Sr2CrPd3As4 [P-4m2] by r2SCAN -> total magnetic moment per atom 0.00 μB/atom
K2NiF4-type Cs₂AgF₄ [I4/mmm] by r2SCAN -> total magnetic moment per atom 0.14 μB/atom; vs measured: Cs2AgF4 (K2NiF4-type layered perovskite, Cmce): saturation moment per atom = 0.1143 μB (powder, 5 K, field-magnetization scan)
cubic Tl₂NiPdCl₆ [Fm3̄m] by r2SCAN+U -> total magnetic moment per atom 0.00 μB/atom
monoclinic Na₂LiCrF₆ [P2₁/c] by r2SCAN+U -> total magnetic moment per atom 0.30 μB/atom